Computed values

According to PBE, the cesium lead tin iodide Cs₂PbSnI₆ (P4/mmm) has a mean atomic volume of 51 Å3/atom.
At the PBE+D3(BJ) level, ZrCl4 (P2/c) (-4.5% uniaxial strain along [010], other dimensions held) shows an E_strain of 4.716 meV/atom and a uniaxial stress (+ tensile, − compressive) of -1.154 GPa.
At the MACE-MPA-0 (machine-learned potential) level, Fe4Co3Mn (P4/mmm) shows a lowest optical phonon frequency at Γ (imaginary shown as negative) of 109.8 1/cm.
At the PBE level, PtAgCuAl (Pmmm) (+3.6% uniaxial strain along [001]) shows a mean atomic volume of 15 Å3/atom.
According to r2SCAN, the sodium bismuth niobium oxide NaBiNb₂O₆ (Fm3̄m) has a mean atomic volume of 13 Å3/atom.
According to MACE-MPA-0 (machine-learned potential), a sheet of Bi3SbS3Te3 (+1% biaxial strain in its plane) has an E_strain of 1.302 meV/atom and an avg. in-plane σ_2D (tension > 0) of 0.656 N/m.
According to r2SCAN+D4, the magnesium zinc oxide MgZn₂O₃ (Cm) (ordered, space group Cm, 50% unlike pairs) has a theoretical minimum vertical band gap of 2.076 eV. In the lab, MgZn2O3 (alloy, P63mc) shows a band gap of 3.99 eV (film, optical transmission).
According to r2SCAN, layered hexagonal aluminium nitride (P6₃/mmc) (-1.5% isotropic strain within the (101̄0) plane) has a theoretical bandgap of 4.2 eV. As measured, unstrained AlN (wurtzite, P63mc) has a band gap of 6.2 eV (298 K).
According to PBE, the yttrium indium nitride Y₂InN₃ (P3̄m1) (under uniaxial strain of +2% in the [0001] direction, other dimensions fixed) has an E_strain of 5.062 meV/atom and a uniaxial stress (+ tensile, − compressive) of 5.955 GPa.
At the LDA level, the lead titanium vanadium sulfide Pb₂TiVS₆ (Pmm2) (-0.8% isotropic strain within the (001) plane) shows a magnetic moment per atom of 0.1 μB per atom.
At the PBE level, D022 TaAl3 (I4/mmm) shows a heat of formation of -0.3 eV atom⁻¹. Measurements on TaAl3 (I4/mmm) find a formation enthalpy of -95.3 kJ/mol (298 K, Knudsen effusion mass spectrometry).
At the PBE level, MnCoNi₂ intermetallic (F4̄3m) shows a theoretical density of 8.314 g/cm³, a mean nearest-neighbour distance of 2.466 angstrom, a cell parameter a of 5.696 angstrom and a mean bond length between the Mn site and its 8 nearest neighbours of 2.466 angstrom.
According to PBEsol, AuCu2I3 (P3m1) has a mean atomic volume of 28 Å3/atom.
At the PBE level, beta-SbO2 (C2/c) shows a mean atomic volume of 14 Å3/atom. Measurements on it find a volume of 12.66 Å³/atom (diffraction).
At the PBE+D3(BJ) level, SnGeSb₄Te₈ (Cm) (-1% isotropic strain within the (100) plane) shows a cell parameter a of 27.71 angstrom, a lattice constant b of 4.241 angstrom, a unit-cell edge length c of 7.353 angstrom, a theoretical density of 6.555 g/cm³, a mean nearest-neighbour distance of 2.972 angstrom and a smallest first-neighbour distance of tin of 2.966 angstrom.
According to PBE, the niobium tungsten oxide NbWO₄ (P2₁/c) (2 GPa) has a cell parameter a of 5.013 angstrom, a lattice constant b of 5.052 angstrom, a unit-cell edge length c of 5.045 angstrom, a theoretical density of 8.857 g/cm³, a mean nearest-neighbour distance of 2.031 angstrom and a smallest first-neighbour distance of niobium of 2.065 angstrom.